Relaxed structures from a DFT study of Mg on Si's site in HfSiO4 (I41/amd)

They can include metastable forms and reference structures, such as a clean host or a free molecule. Learned potentials proposed many of the starting structures, and made any amorphous part.

A periodic cell (Hf16MgO64Si15, charge +2), relaxed in r2SCAN with forces of up to 0.44 eV/Å left:
96
Lattice="6.5812 -6.5812 5.9708 6.5812 6.5812 5.9708 -6.5812 -6.5812 5.9708" pbc="T T T"
O -1.227 -1.655 2.648
O 1.199 -1.643 2.684
Si -0.03 -1.627 3.756
Hf 3.385 1.539 3.785
O 3.263 -2.891 4.135
O 3.276 -0.468 4.156
O -0.015 -2.858 4.824
O -0.104 -0.438 4.883
Hf 0.007 -4.914 5.227
Si 3.232 -1.688 5.225
O 4.503 -4.981 5.637
O 2.104 1.635 5.646
O -4.52 -4.969 5.657
O -2.075 -4.893 5.684
O 2.075 -4.937 5.675
O 4.519 1.622 5.655
O 2.026 -1.671 6.315
O 4.442 -1.638 6.294
Hf 6.491 -1.598 6.585
Si -3.309 -4.975 6.724
Si 3.315 -4.942 6.731
Si 3.31 1.642 6.746
Hf 6.572 4.869 6.74
Hf -0.026 -1.648 6.753
O 6.502 -3.573 6.925
O -0.017 -6.129 7.129
O -0.012 -3.695 7.145
O 6.589 0.444 7.13
O 6.706 -6.147 7.222
O 6.58 2.848 7.153
O -3.259 -6.167 7.823
O 3.337 -6.135 7.849
O -3.534 -3.764 7.839
O 3.332 -3.744 7.843
O 3.274 0.432 7.816
O 3.305 2.862 7.806
Hf -3.311 -8.262 8.196
Hf 3.284 -8.242 8.212
Si -0.038 -4.915 8.196
Hf 3.259 -1.631 8.223
Si 6.585 1.629 8.236
Mg 7.665 -3.676 8.346
O 6.411 -5.731 8.483
O -1.235 -8.161 8.57
O 1.21 -8.137 8.583
O 7.766 -1.723 8.631
O 5.318 -1.574 8.603
O -1.23 -1.62 8.671
O 1.192 -1.601 8.663
O -1.24 -4.892 9.284
O 1.161 -4.921 9.3
O 5.369 1.631 9.315
O 7.81 1.622 9.302
O 7.684 -5.235 9.434
Si -0.019 -8.139 9.637
Hf 3.109 -4.936 9.685
Si 6.501 -1.629 9.693
Hf 3.279 1.646 9.729
Hf 9.885 1.634 9.707
Si -0.009 -1.579 9.764
O 3.264 -9.434 10.117
O 3.294 -6.995 10.129
O 3.258 -2.873 10.108
O 9.815 -2.912 10.104
O 9.847 -0.458 10.094
O 3.273 -0.427 10.136
O 6.534 -3.002 10.591
O -0.028 -9.369 10.664
O -0.044 -6.937 10.732
O -0.008 -2.843 10.802
O 6.571 -0.465 10.805
O -0.013 -0.39 10.889
Hf -0.015 -11.375 11.246
Si 3.266 -8.225 11.203
Hf 0 -4.901 11.238
Si 3.272 -1.657 11.195
Si 9.846 -1.68 11.183
Hf 6.637 -4.986 11.361
O 4.521 -4.935 11.463
O 2.076 -4.927 11.604
O 4.514 -1.677 12.239
O 4.474 -8.275 12.311
O 2.049 -8.192 12.279
O 2.071 -1.666 12.3
O 8.626 -1.671 12.254
O 11.064 -1.661 12.27
Si 3.341 -4.927 12.633
Hf 6.564 -1.607 12.693
O 6.59 -3.703 13.106
O 6.578 -6.127 13.16
O 3.346 -6.141 13.724
O 3.345 -3.728 13.727
Hf 3.327 -8.152 14.172
Si 6.585 -4.893 14.236
O 5.356 -4.902 15.279
O 7.808 -4.884 15.284

A periodic cell (Hf42MgO168Si41, charge -2), relaxed in r2SCAN:
252
Lattice="-13.1625 0 5.9708 -6.5812 -13.1625 0 3.2906 3.2906 14.927" pbc="T T T"
O -4.493 -8.201 0.318
Si -3.289 -4.936 0.746
O -6.581 -12.822 0.938
O -6.579 -10.213 0.938
O -9.864 -12.742 1.825
O -3.287 -6.152 1.826
O -3.293 -3.72 1.825
Mg -6.585 -11.517 2.238
Si -6.58 -4.937 2.233
Hf -3.274 -1.633 2.238
O -5.359 -1.646 2.65
O -7.803 -8.235 2.653
O -5.357 -8.233 2.652
O -1.222 -1.639 2.652
O -11.962 -11.518 3.331
O -7.796 -4.932 3.316
O -5.364 -4.932 3.316
O -7.888 -11.517 3.539
Si -6.58 -8.227 3.72
Hf -9.869 -4.942 3.727
Hf -3.291 -4.936 3.722
Si -6.572 -1.646 3.732
Hf -9.821 -11.518 3.803
O -9.86 -2.869 4.134
O -9.897 -9.429 4.161
O -9.868 -7.002 4.155
O -3.292 -6.998 4.155
O -3.288 -2.873 4.152
O -3.315 -0.445 4.159
O -13.163 -9.44 4.815
O -6.581 -9.406 4.841
O -13.157 -7.01 4.812
O -6.581 -6.996 4.795
O -6.575 -2.863 4.808
O -0.001 -0.466 4.84
O -6.58 -0.433 4.815
Hf -13.161 -11.517 5.221
Hf -6.586 -11.516 5.192
Si -9.878 -8.217 5.235
Hf -13.161 -4.935 5.236
Hf -6.582 -4.938 5.218
Si -9.862 -1.653 5.215
Si -3.297 -1.657 5.231
O -17.633 -11.517 5.608
O -11.084 -4.937 5.636
O -8.654 -4.931 5.638
O -4.508 -4.935 5.637
O -2.072 -4.936 5.638
O -15.224 -11.517 5.652
O -11.115 -11.515 5.68
O -8.674 -11.516 5.76
O -15.228 -8.226 6.297
O -11.093 -8.216 6.317
O -8.665 -8.219 6.319
O -4.498 -8.219 6.319
O -11.074 -1.671 6.288
O -4.512 -1.657 6.314
O -2.084 -1.653 6.316
O -8.646 -1.646 6.294
Hf -13.161 -1.591 6.65
Si -16.453 -11.516 6.728
Hf -13.166 -8.231 6.723
Hf -6.583 -8.237 6.709
Si -9.871 -4.93 6.718
Si -3.291 -4.936 6.712
Hf -6.586 -1.642 6.72
Si -9.912 -11.514 6.77
O -13.164 -10.299 7.142
O -13.162 -6.165 7.136
O -6.588 -6.154 7.121
O -13.162 -3.736 7.119
O -6.587 -3.719 7.126
O -6.583 0.425 7.141
O -6.589 -10.283 7.153
O -0.005 0.412 7.153
O -16.462 -10.293 7.796
O -9.918 -10.293 7.844
O -9.874 -6.146 7.799
O -3.288 -6.149 7.793
O -9.868 -3.717 7.799
O -3.294 -3.721 7.793
O -9.88 0.423 7.795
O -3.338 0.426 7.841
Si -13.171 -11.518 8.22
Si -6.587 -11.517 8.202
Hf -16.467 -8.24 8.21
Hf -9.876 -8.222 8.22
Hf -3.289 -8.225 8.223
Si -13.163 -4.936 8.204
Si -6.588 -4.939 8.2
Hf -9.887 -1.629 8.208
Hf -3.294 -1.642 8.217
O -14.382 -8.224 8.625
O -11.948 -8.223 8.635
O -7.804 -8.22 8.629
O -5.363 -8.221 8.629
O -7.802 -1.65 8.62
O -1.22 -1.65 8.624
O -11.939 -1.639 8.623
O -5.369 -1.65 8.628
O -14.372 -11.517 9.305
O -11.95 -11.516 9.301
O -14.378 -4.942 9.288
O -11.947 -4.943 9.288
O -7.801 -4.938 9.285
O -5.369 -4.939 9.272
O -1.222 1.645 9.292
O 1.217 1.646 9.278
O -18.443 -11.518 9.509
Si -13.17 -8.224 9.706
Si -6.583 -8.225 9.702
Hf -9.876 -4.93 9.698
Hf -3.29 -4.929 9.683
Si -13.162 -1.644 9.69
Si -6.59 -1.646 9.701
Si 0 -1.647 9.696
Hf -3.3 1.649 9.721
Hf -16.511 -11.516 9.769
O -16.431 -9.427 10.132
O -9.868 -9.436 10.135
O -9.871 -7.004 10.121
O -3.289 -7.004 10.113
O -9.874 -2.872 10.124
O -3.292 -2.851 10.103
O -9.848 -0.443 10.13
O -3.288 -0.425 10.129
O -13.162 -9.436 10.791
O -6.586 -9.445 10.776
O -13.168 -7.008 10.786
O -6.585 -7.005 10.776
O -13.162 -2.875 10.764
O -6.591 -2.864 10.777
O -6.582 -0.434 10.786
O -0.003 -0.432 10.775
Hf -13.171 -11.517 11.184
Si -16.448 -8.215 11.204
Si -9.868 -8.217 11.206
Si -3.29 -8.221 11.203
Hf -13.162 -4.932 11.189
Hf -6.584 -4.936 11.185
Si -9.867 -1.654 11.202
Si -3.289 -1.646 11.198
Hf -0.002 1.644 11.181
O -15.211 -11.517 11.649
O -11.089 -4.94 11.608
O -8.659 -4.937 11.606
O -4.511 -4.887 11.561
O -2.069 -4.887 11.561
O -4.508 1.647 11.614
O -2.077 1.645 11.612
O 2.071 1.595 11.567
O -17.656 -11.517 11.729
O -15.232 -8.215 12.286
O -11.087 -8.218 12.279
O -8.653 -8.218 12.284
O -4.524 -8.22 12.251
O -11.079 -1.652 12.287
O -8.651 -1.655 12.284
O -4.509 -1.646 12.271
O -2.069 -1.647 12.27
Si -3.29 -4.897 12.635
Hf -13.16 -8.225 12.692
Hf -6.569 -8.226 12.697
Si -9.873 -4.94 12.687
Hf -13.163 -1.634 12.677
Hf -6.578 -1.646 12.687
Hf 0.002 -1.647 12.683
Si -9.835 1.645 12.735
Si -3.292 1.644 12.693
O -13.147 -10.297 13.106
O -6.586 -10.31 13.086
O -13.153 -6.152 13.099
O -6.587 -6.143 13.087
O -13.156 -3.718 13.092
O -6.589 -3.717 13.091
O -6.569 0.425 13.104
O -0.007 0.424 13.088
O -3.29 -6.134 13.644
O -3.289 -3.693 13.726
O -16.405 -10.296 13.808
O -9.873 -10.299 13.768
O -9.875 -6.155 13.767
O -9.871 -3.726 13.767
O -9.824 0.422 13.807
O -3.29 0.427 13.768
Hf -9.868 -8.227 14.189
Hf -3.289 -8.226 14.211
Si -13.155 -4.932 14.172
Si -6.589 -4.932 14.173
Hf -9.869 -1.654 14.189
Hf -3.288 -1.652 14.191
Si -6.567 1.645 14.178
Si -0.007 1.639 14.17
O -14.375 -8.221 14.597
O -11.945 -8.225 14.595
O -7.811 -8.228 14.611
O -5.401 -8.227 14.564
O -11.942 -1.651 14.595
O -7.794 -1.657 14.596
O -5.365 -1.647 14.59
O -1.212 -1.64 14.589
O -14.375 -4.934 15.242
O -5.378 -4.913 15.246
O -1.224 1.647 15.249
O 1.204 1.62 15.244
O -11.942 -4.933 15.256
O -7.806 -4.941 15.251
O -7.778 1.645 15.258
O -5.352 1.643 15.259
Hf -3.289 -4.991 15.604
Si -13.159 -8.226 15.677
Si -6.58 -8.228 15.686
Hf -9.865 -4.943 15.677
Si -6.577 -1.655 15.674
Hf -9.863 1.637 15.673
Hf -3.282 1.646 15.679
O -16.453 -9.443 16.096
O -9.878 -9.443 16.09
O -9.879 -7.012 16.09
O -9.87 -2.874 16.087
O -3.289 -2.846 16.074
O -9.871 -0.449 16.087
O -3.289 -0.418 16.091
O -13.158 -9.447 16.747
O -13.159 -7.004 16.746
O -13.158 -2.863 16.746
O -6.572 -0.435 16.747
O -6.574 -7.005 16.753
O -6.58 -2.867 16.756
Si -9.874 -8.228 17.177
Hf -6.565 -4.953 17.168
Hf -13.157 -4.935 17.158
Si -9.87 -1.66 17.169
Hf -6.571 1.642 17.157
O -8.647 1.594 17.539
O -11.082 -4.935 17.579
O -8.652 -4.936 17.578
O -4.499 1.645 17.58
O -15.219 -8.221 18.223
O -11.101 -8.227 18.245
O -11.09 -1.66 18.242
O -8.65 -1.659 18.243
Si -9.87 1.604 18.611
Hf -13.171 -8.227 18.669
Si -9.865 -4.936 18.66
O -13.156 -6.142 19.059
O -13.153 -3.716 19.06
O -6.575 2.85 19.058
O -9.871 2.845 19.616
O -9.871 0.399 19.699
Si -13.152 -4.93 20.144
O -11.947 -1.651 20.56

A periodic cell (Hf42MgO168Si41, charge +2), relaxed in r2SCAN with forces of up to 0.20 eV/Å left:
252
Lattice="-13.1625 0 5.9708 -6.5812 -13.1625 0 3.2906 3.2906 14.927" pbc="T T T"
O -4.513 -8.181 0.326
Si -3.297 -4.918 0.732
O -6.599 -10.153 0.955
O -6.466 -12.743 1.244
O -3.293 -6.139 1.817
O -3.304 -3.718 1.828
O -9.817 -12.7 1.874
Si -6.586 -4.925 2.224
Hf -3.294 -1.655 2.239
O -6.734 -12.314 2.5
Mg -5.547 -10.251 2.486
O -5.394 -8.269 2.637
O -7.844 -8.133 2.605
O -1.215 -1.68 2.649
O -5.364 -1.617 2.657
O -12.021 -11.514 3.317
O -5.375 -4.961 3.315
O -7.796 -4.949 3.316
Hf -10.069 -11.509 3.703
Si -6.664 -8.218 3.696
Hf -9.882 -4.932 3.725
Hf -3.298 -4.933 3.734
Si -6.587 -1.634 3.729
O -9.881 -9.454 4.128
O -9.882 -7.015 4.136
O -3.308 -7.048 4.117
O -9.877 -2.86 4.148
O -3.3 -2.859 4.137
O -3.29 -0.416 4.139
O -6.606 -9.688 4.43
O -13.17 -9.449 4.805
O -6.597 -7.099 4.847
O -13.172 -7.02 4.809
O -6.581 -2.862 4.798
O -6.598 -0.419 4.813
O -0.088 -0.464 4.87
Hf -13.22 -11.516 5.247
Si -9.863 -8.235 5.21
Hf -13.167 -4.943 5.207
Hf -6.594 -4.927 5.203
Si -9.873 -1.647 5.23
Si -3.294 -1.642 5.218
Hf -6.507 -11.605 5.355
O -8.634 -11.526 5.472
O -17.692 -11.57 5.632
O -11.092 -11.513 5.614
O -8.659 -4.95 5.627
O -11.095 -4.949 5.633
O -4.521 -4.949 5.619
O -2.09 -4.944 5.617
O -15.259 -11.463 5.692
O -15.253 -8.261 6.311
O -8.622 -8.265 6.267
O -4.552 -8.274 6.274
O -11.074 -8.237 6.296
O -11.081 -1.661 6.327
O -8.654 -1.657 6.306
O -2.082 -1.669 6.302
O -4.515 -1.636 6.289
Si -9.819 -11.519 6.643
Si -16.5 -11.559 6.722
Hf -13.149 -8.233 6.696
Si -9.876 -4.959 6.707
Si -3.303 -4.943 6.7
Hf -13.155 -1.732 6.734
Hf -6.583 -1.645 6.712
Hf -6.584 -8.172 6.785
O -13.15 -10.302 7.124
O -6.554 -10.297 7.093
O -13.176 -6.184 7.125
O -6.596 -6.139 7.125
O -13.158 -3.759 7.127
O -6.596 -3.716 7.103
O -6.579 0.434 7.124
O 0.031 0.44 7.167
O -9.807 -10.307 7.732
O -3.223 0.435 7.73
O -16.728 -10.352 7.835
O -9.866 -6.181 7.78
O -3.309 -6.164 7.769
O -9.879 -3.746 7.792
O -3.303 -3.721 7.773
O -9.827 0.41 7.821
Si -13.116 -11.517 8.2
Si -6.548 -11.485 8.234
Hf -16.421 -8.157 8.181
Hf -9.876 -8.242 8.2
Hf -3.286 -8.225 8.21
Si -13.169 -4.975 8.209
Si -6.598 -4.913 8.199
Hf -9.867 -1.694 8.21
Hf -3.29 -1.639 8.191
O -14.39 -8.264 8.616
O -11.95 -8.246 8.607
O -7.792 -8.221 8.618
O -5.374 -8.211 8.622
O -7.796 -1.649 8.614
O -5.366 -1.627 8.607
O -1.211 -1.641 8.614
O -11.944 -1.66 8.65
O -14.348 -11.501 9.271
O -11.906 -11.516 9.273
O -14.391 -4.957 9.279
O -11.953 -4.968 9.283
O -7.812 -4.927 9.277
O -5.379 -4.92 9.259
O -1.191 1.683 9.286
O 1.244 1.686 9.306
O -18.606 -11.903 9.413
Hf -16.314 -11.628 9.742
Hf -9.831 -11.513 9.674
Si -13.162 -8.247 9.693
Si -6.584 -8.214 9.717
Hf -9.881 -4.963 9.702
Hf -3.305 -4.915 9.664
Si -13.175 -1.655 9.716
Si -6.578 -1.633 9.692
Si 0.002 -1.631 9.701
O -16.519 -9.5 10.088
O -9.867 -9.448 10.093
O -9.876 -7.027 10.105
O -3.304 -6.985 10.102
O -9.877 -2.892 10.113
O -3.297 -2.831 10.085
O -9.824 -0.474 10.132
O -3.283 -0.405 10.083
O -13.159 -9.462 10.771
O -6.583 -9.43 10.789
O -13.175 -7.029 10.766
O -6.594 -6.992 10.776
O -13.164 -2.883 10.783
O -6.587 -2.846 10.77
O -6.586 -0.41 10.768
O 0.012 -0.409 10.774
Si -16.486 -8.271 11.173
Si -9.874 -8.239 11.19
Si -3.311 -8.194 11.194
Hf -13.168 -4.955 11.186
Hf -6.602 -4.921 11.174
Si -9.868 -1.694 11.209
Si -3.292 -1.617 11.172
Hf -6.518 1.645 11.217
Hf 0.02 1.662 11.219
O -4.532 -4.864 11.542
O -2.082 -4.863 11.548
O -17.617 -11.538 11.598
O -15.2 -11.539 11.608
O -11.101 -4.951 11.601
O -8.673 -4.941 11.599
O -4.479 1.655 11.603
O -2.055 1.658 11.599
O 2.086 1.699 11.649
O -15.264 -8.258 12.247
O -11.097 -8.24 12.263
O -8.663 -8.229 12.277
O -4.529 -8.196 12.269
O -11.099 -1.651 12.266
O -8.657 -1.667 12.285
O -4.511 -1.604 12.25
O -2.075 -1.612 12.253
Si -3.31 -4.851 12.597
Hf -13.173 -8.232 12.676
Hf -6.586 -8.217 12.69
Si -9.887 -4.94 12.683
Hf -13.172 -1.689 12.706
Hf -6.581 -1.639 12.682
Hf -0.006 -1.636 12.679
Si -9.827 1.64 12.706
Si -3.264 1.666 12.684
O -13.157 -10.303 13.1
O -6.584 -10.287 13.112
O -13.174 -6.165 13.083
O -6.603 -6.144 13.086
O -13.169 -3.737 13.089
O -6.618 -3.707 13.079
O -6.569 0.437 13.102
O 0.007 0.441 13.109
O -3.319 -6.08 13.633
O -3.317 -3.658 13.702
O -16.437 -10.298 13.766
O -9.859 -10.285 13.767
O -9.887 -6.153 13.764
O -9.89 -3.72 13.762
O -9.858 0.427 13.774
O -3.276 0.455 13.768
Hf -9.879 -8.218 14.178
Hf -3.311 -8.084 14.216
Si -13.173 -4.953 14.167
Si -6.634 -4.924 14.153
Hf -9.871 -1.644 14.185
Hf -3.294 -1.601 14.165
Si -6.578 1.649 14.19
Si 0.006 1.658 14.189
O -14.387 -8.225 14.576
O -11.957 -8.226 14.585
O -7.799 -8.214 14.629
O -5.362 -8.235 14.598
O -11.946 -1.646 14.59
O -7.801 -1.628 14.592
O -5.368 -1.63 14.586
O -1.219 -1.628 14.581
O -14.393 -4.939 15.232
O -5.417 -4.899 15.222
O -11.962 -4.937 15.251
O -7.832 -4.94 15.253
O -7.796 1.651 15.27
O -5.362 1.655 15.265
O -1.207 1.672 15.275
O 1.219 1.651 15.278
Hf -3.36 -4.884 15.526
Si -13.175 -8.22 15.664
Si -6.56 -8.214 15.68
Hf -9.899 -4.927 15.666
Si -6.584 -1.624 15.667
Hf -9.856 1.665 15.709
Hf -3.293 1.663 15.673
O -16.458 -9.416 16.083
O -9.907 -9.433 16.091
O -9.913 -6.999 16.092
O -9.878 -2.85 16.084
O -3.286 -2.828 16.054
O -9.875 -0.409 16.1
O -3.29 -0.4 16.094
O -13.182 -7.002 16.741
O -13.164 -2.848 16.748
O -6.602 -2.842 16.747
O -13.18 -9.432 16.753
O -6.546 -7.017 16.791
O -6.581 -0.415 16.756
Hf -13.176 -4.926 17.146
Hf -6.609 -4.902 17.141
Si -9.958 -8.216 17.156
Si -9.878 -1.633 17.166
Hf -6.582 1.658 17.176
O -11.105 -4.932 17.574
O -8.67 -4.941 17.575
O -8.655 1.7 17.617
O -4.512 1.657 17.58
O -15.257 -8.192 18.242
O -8.663 -1.643 18.248
O -11.137 -8.219 18.267
O -11.09 -1.638 18.25
Hf -13.213 -8.22 18.648
Si -9.889 -4.939 18.649
Si -9.866 1.713 18.714
O -13.201 -6.148 19.065
O -13.157 -3.711 19.064
O -6.574 2.87 19.089
O -9.864 0.448 19.752
O -9.871 2.898 19.847
Si -13.178 -4.929 20.139
O -11.945 -1.639 20.566

A periodic cell (Hf42MgO168Si41, charge +1, atomic moments summing to 0.9 μB), relaxed in r2SCAN with forces of up to 0.11 eV/Å left:
252
Lattice="-13.1625 0 5.9708 -6.5812 -13.1625 0 3.2906 3.2906 14.927" pbc="T T T"
O -4.514 -8.181 0.332
Si -3.293 -4.93 0.736
O -6.675 -10.144 0.884
O -6.777 -12.722 1.185
O -9.884 -12.713 1.84
O -3.293 -6.149 1.821
O -3.298 -3.724 1.825
Si -6.573 -4.917 2.226
Hf -3.281 -1.658 2.23
O -7.256 -12.26 2.347
Mg -5.504 -10.41 2.261
O -7.816 -8.174 2.618
O -1.213 -1.719 2.646
O -5.379 -8.413 2.66
O -5.354 -1.623 2.654
O -11.998 -11.509 3.323
O -7.785 -4.928 3.313
O -5.358 -4.933 3.309
Hf -10.026 -11.515 3.697
Si -6.632 -8.234 3.717
Hf -9.865 -4.925 3.73
Hf -3.287 -4.924 3.732
Si -6.571 -1.632 3.733
O -9.869 -9.447 4.122
O -9.87 -7.008 4.13
O -3.304 -7.024 4.124
O -3.295 -2.855 4.135
O -3.274 -0.419 4.121
O -9.864 -2.852 4.153
O -6.655 -9.514 4.729
O -13.159 -9.448 4.806
O -13.161 -7.019 4.812
O -6.55 -7.03 4.792
O -6.564 -2.853 4.805
O -6.578 -0.414 4.812
O -0.04 -0.429 4.842
Si -9.861 -8.227 5.204
Hf -13.154 -4.943 5.216
Hf -6.575 -4.929 5.205
Si -9.865 -1.637 5.234
Si -3.278 -1.636 5.21
Hf -6.386 -11.555 5.313
Hf -13.19 -11.514 5.251
O -8.599 -11.521 5.442
O -11.06 -11.511 5.608
O -11.082 -4.939 5.636
O -8.648 -4.936 5.626
O -4.502 -4.933 5.62
O -2.071 -4.93 5.618
O -17.708 -11.574 5.688
O -15.25 -11.482 5.672
O -15.245 -8.254 6.315
O -4.507 -8.259 6.288
O -11.073 -8.234 6.288
O -8.636 -8.216 6.274
O -2.062 -1.657 6.288
O -11.078 -1.637 6.322
O -8.645 -1.641 6.309
O -4.497 -1.621 6.285
Si -9.769 -11.511 6.623
Si -16.465 -11.564 6.734
Hf -13.143 -8.231 6.699
Hf -6.571 -8.222 6.714
Si -9.863 -4.938 6.71
Si -3.285 -4.927 6.699
Hf -13.157 -1.717 6.729
Hf -6.571 -1.643 6.713
O -13.148 -10.301 7.121
O -6.53 -10.297 7.137
O -13.161 -6.175 7.127
O -6.582 -6.152 7.103
O -13.148 -3.751 7.123
O -6.582 -3.718 7.104
O -6.571 0.439 7.122
O 0.056 0.43 7.161
O -9.774 -10.298 7.718
O -3.192 0.445 7.72
O -16.66 -10.323 7.805
O -9.861 -6.16 7.783
O -3.289 -6.143 7.775
O -9.868 -3.723 7.792
O -3.287 -3.702 7.77
O -9.828 0.416 7.837
Si -13.129 -11.512 8.21
Hf -16.406 -8.181 8.207
Hf -9.853 -8.229 8.187
Hf -3.273 -8.21 8.223
Si -13.158 -4.963 8.208
Si -6.585 -4.934 8.183
Hf -9.859 -1.656 8.222
Hf -3.27 -1.623 8.183
Si 0.061 1.657 8.233
O -14.365 -8.242 8.614
O -11.934 -8.24 8.605
O -7.778 -8.222 8.599
O -5.353 -8.212 8.612
O -11.946 -1.601 8.621
O -7.782 -1.642 8.614
O -5.352 -1.619 8.602
O -1.195 -1.636 8.61
O -5.366 -4.927 9.249
O -14.342 -11.494 9.288
O -11.893 -11.509 9.26
O -14.38 -4.945 9.277
O -11.941 -4.949 9.28
O -7.798 -4.931 9.268
O -1.168 1.662 9.289
O 1.272 1.665 9.31
O -18.413 -11.614 9.594
Hf -9.817 -11.503 9.659
Si -13.141 -8.233 9.696
Si -6.568 -8.215 9.693
Hf -9.869 -4.947 9.697
Hf -3.29 -4.898 9.656
Si -13.164 -1.622 9.702
Si -6.563 -1.627 9.691
Si 0.018 -1.631 9.698
Hf -16.392 -11.585 9.844
O -16.411 -9.46 10.117
O -9.855 -9.44 10.083
O -9.865 -7.015 10.099
O -3.285 -6.969 10.109
O -9.873 -2.879 10.117
O -3.284 -2.817 10.078
O -3.271 -0.394 10.077
O -9.815 -0.464 10.154
O -13.141 -9.443 10.779
O -6.57 -9.429 10.776
O -13.156 -7.009 10.763
O -6.582 -6.993 10.761
O -13.131 -2.853 10.773
O -6.573 -2.844 10.764
O -6.564 -0.409 10.771
O 0.025 -0.414 10.779
Hf -13.093 -11.507 11.199
Si -16.443 -8.239 11.19
Si -9.866 -8.231 11.178
Si -3.292 -8.18 11.198
Hf -13.151 -4.93 11.183
Hf -6.588 -4.918 11.163
Si -9.851 -1.685 11.22
Si -3.279 -1.606 11.167
Hf 0.032 1.661 11.205
O -4.519 -4.843 11.529
O -2.068 -4.839 11.541
O -11.085 -4.939 11.6
O -8.658 -4.932 11.594
O -4.467 1.666 11.592
O -2.043 1.665 11.594
O -15.152 -11.53 11.657
O 2.099 1.695 11.652
O -17.558 -11.525 11.783
O -4.496 -1.599 12.248
O -2.063 -1.606 12.248
O -15.23 -8.211 12.271
O -11.083 -8.23 12.259
O -8.654 -8.225 12.263
O -4.518 -8.184 12.263
O -8.635 -1.665 12.292
O -11.072 -1.639 12.288
Si -3.298 -4.834 12.586
Hf -13.155 -8.22 12.684
Hf -6.586 -8.212 12.671
Si -9.87 -4.933 12.681
Hf -13.148 -1.657 12.693
Hf -6.565 -1.63 12.681
Hf 0.008 -1.637 12.68
Si -3.255 1.672 12.675
Si -9.733 1.648 12.795
O -13.132 -10.29 13.111
O -6.581 -10.288 13.102
O -13.151 -6.148 13.083
O -6.591 -6.135 13.075
O -13.15 -3.719 13.084
O -6.604 -3.7 13.075
O -6.543 0.441 13.111
O 0.018 0.438 13.101
O -3.307 -6.07 13.604
O -3.308 -3.648 13.7
O -16.34 -10.282 13.835
O -9.848 -10.28 13.762
O -9.874 -6.149 13.76
O -9.868 -3.719 13.765
O -9.76 0.427 13.846
O -3.266 0.459 13.759
Si -6.624 -4.916 14.146
Hf -9.872 -8.214 14.17
Hf -3.336 -8.093 14.184
Si -13.155 -4.934 14.165
Hf -9.85 -1.643 14.203
Hf -3.279 -1.593 14.161
Si -6.549 1.657 14.193
Si 0.01 1.655 14.177
O -14.368 -8.205 14.591
O -11.94 -8.213 14.592
O -7.813 -8.197 14.612
O -5.396 -8.23 14.56
O -11.923 -1.643 14.599
O -7.778 -1.638 14.6
O -5.346 -1.63 14.59
O -1.211 -1.633 14.578
O -14.375 -4.926 15.231
O -5.41 -4.882 15.219
O -11.946 -4.928 15.253
O -7.818 -4.942 15.251
O 1.219 1.643 15.268
O -7.754 1.658 15.293
O -5.333 1.661 15.268
O -1.203 1.66 15.262
Hf -3.356 -4.882 15.513
Si -13.157 -8.21 15.674
Si -6.576 -8.214 15.665
Hf -9.884 -4.927 15.668
Si -6.561 -1.625 15.673
Hf -9.826 1.668 15.737
Hf -3.276 1.666 15.672
O -16.441 -9.407 16.106
O -9.889 -9.431 16.092
O -9.895 -6.996 16.094
O -9.859 -2.855 16.092
O -3.267 -2.834 16.072
O -9.856 -0.415 16.126
O -3.278 -0.401 16.084
O -13.156 -9.422 16.762
O -13.162 -6.994 16.753
O -6.537 -7.02 16.779
O -13.149 -2.845 16.75
O -6.575 -2.844 16.751
O -6.562 -0.415 16.761
Hf -13.162 -4.919 17.149
Hf -6.587 -4.907 17.145
Si -9.931 -8.214 17.16
Si -9.862 -1.643 17.178
Hf -6.561 1.661 17.177
O -11.091 -4.932 17.579
O -8.653 -4.94 17.576
O -8.636 1.692 17.621
O -4.496 1.658 17.585
O -15.24 -8.184 18.25
O -11.117 -8.215 18.266
O -11.076 -1.65 18.258
O -8.647 -1.653 18.258
Hf -13.195 -8.216 18.661
Si -9.872 -4.938 18.652
Si -9.852 1.702 18.711
O -13.196 -6.148 19.078
O -13.149 -3.712 19.069
O -6.565 2.878 19.089
O -9.856 0.443 19.751
O -9.857 2.893 19.827
Si -13.173 -4.926 20.15
O -11.937 -1.643 20.572
